crystal  space group  case  theory  remark  volume [Å³ per atom]  measured
RhO2  Fm-3m  -  PBE  -  10  -
ordered PbSe0.5Te0.5  Imma  -  PET-MAD-S 1.6 (machine-learned potential)  -  32  -
ordered Ba0.5Sr0.5ZrO3  Imm2  -  PBEsol  -  14  -
WCrGe2Si2  Amm2  +2% isotropic strain within the (100) plane  PBE  -  14  -
GaGe2BiSe5  P3m1  -  rev-vdW-DF2  -  24  -
CoPdNi  P3m1  -2% isotropic strain within the (11-20) plane  SevenNet-0 (machine-learned potential)  -  12  -
ordered In0.5Al0.5P0.25As0.75  Cm  -  PET-OMAD-S (machine-learned potential)  -  25  -
Ga2InBAs4  Pm  +3.6% isotropic strain within the (001) plane  PBEsol  -  23  -
ScTaO4  P-4m2  at 4.5 gigapascals  PBEsol  -  10  -
ordered Mg0.75Zn0.25O  Pm-3m  -0.5% [110] uniaxial strain  PBE+D3  -  10  -
ordered InGa0.5Al0.5S3  P-6m2  -  SevenNet-l3i5 (machine-learned potential)  -  22  -
Cu3N  Pm-3m  -3.6% uniaxial strain along [001]  PET-MAD-S 1.6 (machine-learned potential)  -  13  unstrained Cu3N (Pm-3m): volume 13.87 Å³/atom (diffraction)
ordered PbS0.5Se0.5  Pmmn  at 1.5 gigapascals  rVV10  -  28  -
GaIn2PAs2  P3m1  -  LDA  -  25  -
Ga2NP  Cm  +1% [001] uniaxial strain  PBE+D3(BJ)  -  16  -
ordered Mo0.25W0.75Te2  Pm  -1.2% [100] uniaxial strain  PBE+D3(BJ)  -  24  -
ordered W0.5Mo0.5S2  P-6m2  -1% [11-20] uniaxial strain  optB88-vdW  -  18  -
ordered InP0.5As0.5  P-4m2  at 4 gigapascals  RPBE  -  27  -
zinc-blende GaN  F-43m  at 8 gigapascals  PBEsol  -  11  GaN (P63mc) at ambient pressure: volume 11.52 Å³/atom (diffraction)
MnZn4  Im-3m  -  SevenNet-0 (machine-learned potential)  not the ground state  17  -
ordered In0.75Al0.25N  P-43m  -  PBEsol  -  14  -
In3AlP4  Cm  -  r2SCAN+D3(BJ)  -  24  -
BaSr2Ta3O9  Cmmm  -  PBE  -  14  -
FeCoZnSi  F-43m  at 6 gigapascals  PBE  -  12  -